First-principles data

formula	space group	experiment	functional	remark	result
SnSi5	P31m	-	DFT (PBE)	-	single-crystal elastic constant C33 177.3 GPa; single-crystal elastic constant C44 40.43 GPa
GeCr$_{2}$SiS$_{6}$	R3, no. 146	-	rVV10	not the ground state	single-crystal elastic constant C33 41.39 GPa; single-crystal elastic constant C44 8.44 GPa; highest spin magnetic moment among all atomic sites 2.689 μB; ν (Hill average) 0.273
Se (selenium)	P3$_{1}$21, no. 152	C33 = 83.6 GPa (single crystal), C44 = 14.9 GPa (hexagonal, single crystal, 300 K), Poisson's ratio = 0.27, longitudinal speed of sound = 3350 m/s, or 3.35 km/s (293 K), Debye temperature = 150 K (hexagonal); Se (amorphous): transverse speed of sound = 0.96 km/s (290 K)	PBE+D3	-	single-crystal elastic constant C33 81.91 GPa; single-crystal elastic constant C44 28.88 GPa; ν (Hill average) 0.211; polycrystalline P-wave velocity 2.985 km s⁻¹; polycrystalline transverse sound velocity 1.807 km s⁻¹; Debye temperature from elastic wave velocities 199.1 K
titanium molybdenum germanide (TiMoGe)	P-62m, no. 189	-	DFT (PBEsol)	-	single-crystal elastic constant C33 252.1 GPa; single-crystal elastic constant C44 77.29 GPa; ν (Hill average) 0.341; polycrystalline P-wave velocity 5.943 km s⁻¹; polycrystalline transverse sound velocity 2.919 km s⁻¹; Debye temperature from elastic wave velocities 392.4 K
cinnabar HgTe	P3121	HgTe (F-43m): Poisson's ratio = 0.344 (isotropic average of measured elastic constants), longitudinal speed of sound = 2.76 km/s (298 K); HgTe (zinc blende, F-43m): Debye temperature = 142 K (from elastic constants)	revPBE	-	single-crystal elastic constant C33 42.06 GPa; single-crystal elastic constant C44 7.98 GPa; ν (Hill average) 0.324; polycrystalline P-wave velocity 2.084 km s⁻¹; polycrystalline transverse sound velocity 1.065 km s⁻¹; Debye temperature from elastic wave velocities 110.4 K
BP (boron phosphide)	R-3m, no. 166	BP (F-43m): Poisson's ratio = 0.19; BP (sphalerite, F-43m): microindentation hardness = 3700 kgf/mm²	DFT (PBEsol)	-	single-crystal elastic constant C33 392.2 GPa; single-crystal elastic constant C44 136.9 GPa; ν (Hill average) 0.140; H$_{V}$ (empirical estimate) 23.32 GPa; polycrystalline P-wave velocity 11.21 km s⁻¹; polycrystalline transverse sound velocity 7.256 km s⁻¹
magnesium metagermanate ilmenite	-	longitudinal speed of sound = 7.97 km/s (ilmenite structure, polycrystal), transverse speed of sound = 4.21 km/s (ilmenite structure, polycrystal)	DFT (PBE)	-	single-crystal elastic constant C33 275.8 GPa; single-crystal elastic constant C44 76.04 GPa; ν (Hill average) 0.263; polycrystalline P-wave velocity 7.753 km s⁻¹; polycrystalline transverse sound velocity 4.397 km s⁻¹; Debye temperature from elastic wave velocities 673.5 K
MgSnS2	P4/mmm	-	DFT (PBEsol)	-	single-crystal elastic constant C33 152.2 GPa; single-crystal elastic constant C44 25.93 GPa; ν (Hill average) 0.258; polycrystalline P-wave velocity 5.308 km s⁻¹; polycrystalline transverse sound velocity 3.033 km s⁻¹; Debye temperature from elastic wave velocities 362.4 K
yttrium aluminum oxide (YAl$_{3}$O$_{6}$)	R3, no. 146	-	DFT-LDA	-	single-crystal elastic constant C33 330.9 GPa; single-crystal elastic constant C44 105.8 GPa
wurtzite Si$_{0.5}$Ge$_{0.5}$	P6$_{3}$mc, no. 186	-	DFT (PBE)	-	single-crystal elastic constant C33 177.1 GPa; single-crystal elastic constant C44 43.87 GPa; ν (Hill average) 0.207; H$_{V}$ (empirical estimate) 8.206 GPa; polycrystalline P-wave velocity 6.233 km s⁻¹; polycrystalline transverse sound velocity 3.788 km s⁻¹
gallium aluminum nitride (Ga$_{2}$AlN$_{3}$)	P3m1, no. 156	-	DFT (PBE)	-	single-crystal elastic constant C33 385.9 GPa; single-crystal elastic constant C44 92.40 GPa; ν (Hill average) 0.251; H$_{V}$ (empirical estimate) 16.24 GPa; polycrystalline P-wave velocity 7.988 km s⁻¹; polycrystalline transverse sound velocity 4.608 km s⁻¹
Sr2TiHfO6	P4mm	-	DFT-LDA	-	single-crystal elastic constant C33 259.8 GPa; single-crystal elastic constant C44 86.46 GPa; ν (Hill average) 0.264; polycrystalline P-wave velocity 6.780 km s⁻¹; polycrystalline transverse sound velocity 3.841 km s⁻¹; Debye temperature from elastic wave velocities 547.4 K
MoSSe	P-3m1	-	GFN1-xTB (tight binding)	doubtful: it relaxed to a cell whose proportions differ from the given one's by over 8%	single-crystal elastic constant C33 72.21 GPa; single-crystal elastic constant C44 6.61 GPa; ν (Hill average) 0.294
Zr$_{2}$SnGeO$_{8}$	I-42m, no. 121	-	DFT (PBE)	-	single-crystal elastic constant C33 262.8 GPa; single-crystal elastic constant C44 33.18 GPa
NbN (niobium mononitride)	I4$_{1}$md, no. 109	NbN (hexagonal epsilon-NbN, P63/mmc): Poisson's ratio = 0.272 (ceramic, 300 K, ultrasonic interferometry), longitudinal speed of sound = 8.77 km/s (ceramic, 300 K, ultrasonic interferometry), transverse speed of sound = 4.91 km/s (ceramic, 300 K, ultrasonic interferometry); NbN (phase not stated): Debye temperature = 309 K	DFT (PBEsol)	-	single-crystal elastic constant C33 653.9 GPa; single-crystal elastic constant C44 227.1 GPa; ν (Hill average) 0.204; polycrystalline P-wave velocity 8.980 km s⁻¹; polycrystalline transverse sound velocity 5.475 km s⁻¹; Debye temperature from elastic wave velocities 818.2 K
indium aluminum phosphide (In$_{2}$AlP$_{3}$)	I-4m2, no. 119	-	DFT (PBE)	-	single-crystal elastic constant C33 97.26 GPa; single-crystal elastic constant C44 46.39 GPa; ν (Hill average) 0.273; H$_{V}$ (empirical estimate) 5.399 GPa; polycrystalline P-wave velocity 5.375 km s⁻¹; polycrystalline transverse sound velocity 3.002 km s⁻¹
bismuth indium gallium oxide (BiIn$_{2}$GaO$_{6}$)	R3, no. 146	-	DFT (PBE)	-	single-crystal elastic constant C33 170.9 GPa; single-crystal elastic constant C44 47.34 GPa
lanthanum scandium aluminum oxide (La$_{2}$ScAlO$_{6}$)	P4/mmm, no. 123	-	DFT (PBEsol)	-	single-crystal elastic constant C33 355.0 GPa; single-crystal elastic constant C44 104.7 GPa; ν (Hill average) 0.247; polycrystalline P-wave velocity 7.406 km s⁻¹; polycrystalline transverse sound velocity 4.292 km s⁻¹; Debye temperature from elastic wave velocities 622.1 K
In2AlAs3	I-4m2	-	DFT (PBEsol)	-	single-crystal elastic constant C33 85.51 GPa; single-crystal elastic constant C44 39.17 GPa; ν (Hill average) 0.288; H$_{V}$ (empirical estimate) 4.525 GPa; polycrystalline P-wave velocity 4.459 km s⁻¹; polycrystalline transverse sound velocity 2.433 km s⁻¹
InSbCl$_{3}$I$_{3}$	P3, no. 143	-	PBE+D3(BJ)	-	single-crystal elastic constant C33 15.30 GPa; single-crystal elastic constant C44 2.91 GPa; ν (Hill average) 0.277
Zn$_{3}$S$_{2}$Te	I-4m2, no. 119	-	r²SCAN+D3(BJ)	-	single-crystal elastic constant C33 90.82 GPa; single-crystal elastic constant C44 41.36 GPa; ν (Hill average) 0.304; polycrystalline P-wave velocity 4.760 km s⁻¹; polycrystalline transverse sound velocity 2.524 km s⁻¹; Debye temperature from elastic wave velocities 299.8 K
GaAl$_{2}$As$_{2}$Sb	P3m1, no. 156	-	r2SCAN meta-GGA	-	single-crystal elastic constant C33 136.8 GPa; single-crystal elastic constant C44 35.02 GPa; ν (Hill average) 0.247; H$_{V}$ (empirical estimate) 5.976 GPa; polycrystalline P-wave velocity 5.189 km s⁻¹; polycrystalline transverse sound velocity 3.008 km s⁻¹
GePbC$_{2}$	P-6m2, no. 187	-	DFT-LDA	-	single-crystal elastic constant C33 31.46 GPa; single-crystal elastic constant C44 13.79 GPa; ν (Hill average) 0.276
S (sulphur)	P3$_{1}$21, no. 152	S (amorphous, glassy): Poisson's ratio = 0.379 (273 K)	PBE+D3(BJ)	-	single-crystal elastic constant C33 123.9 GPa; single-crystal elastic constant C44 11.72 GPa; ν (Hill average) 0.259
ordered Ga$_{0.5}$Al$_{0.5}$P	P3m1, no. 156	-	DFT (PBE)	-	single-crystal elastic constant C33 172.2 GPa; single-crystal elastic constant C44 39.17 GPa
ordered ZnSe$_{0.5}$Te$_{0.5}$	P3m1, no. 156	-	PBE+rVV10L	-	single-crystal elastic constant C33 100.8 GPa; single-crystal elastic constant C44 19.17 GPa; ν (Hill average) 0.304; polycrystalline P-wave velocity 3.913 km s⁻¹; polycrystalline transverse sound velocity 2.075 km s⁻¹; Debye temperature from elastic wave velocities 232.8 K
geikielite (magnesium metatitanate)	R-3, no. 148	-	DFT (PBEsol)	-	single-crystal elastic constant C33 267.1 GPa; single-crystal elastic constant C44 80.28 GPa
CdAs$_{2}$O$_{6}$ (cadmium metaarsenate)	P-31m, no. 162	-	DFT (PBE)	-	single-crystal elastic constant C33 152.1 GPa; single-crystal elastic constant C44 35.99 GPa; ν (Hill average) 0.302; polycrystalline P-wave velocity 6.039 km s⁻¹; polycrystalline transverse sound velocity 3.214 km s⁻¹; Debye temperature from elastic wave velocities 471.6 K
ordered Sc$_{0.8}$In$_{0.2}$N	I4/mmm, no. 139	-	DFT (PBE)	-	single-crystal elastic constant C33 327.2 GPa; single-crystal elastic constant C44 143.2 GPa
ScInN2	P4/mmm	-	DFT (PBE)	-	single-crystal elastic constant C33 275.9 GPa; single-crystal elastic constant C44 125.7 GPa
ordered SrIn$_{0.8}$Al$_{0.2}$	P4/mmm, no. 123	-	DFT (PBEsol)	-	single-crystal elastic constant C33 45.26 GPa; single-crystal elastic constant C44 33.29 GPa
magnesium gold phosphide (MgAuP)	P-62m, no. 189	-	DFT-LDA	-	single-crystal elastic constant C33 141.5 GPa; single-crystal elastic constant C44 7.12 GPa